Al₃P₂As (P3m1); PET-MAD-S 1.6 (machine-learned potential); V/N 21 Å³ per atom
Nb4VC2N3 (P-6m2), -1.5% uniaxial strain along [11-20]; PET-MAD-S 1.6 (machine-learned potential); V/N 11 Å³ per atom
rock-salt NaI; PBEsol; V/N 33 Å³ per atom; vs experiment: volume 33.90 Å³/atom (diffraction)
GaN; LDA; V/N 11 Å³ per atom; vs experiment: volume 11.52 Å³/atom (diffraction)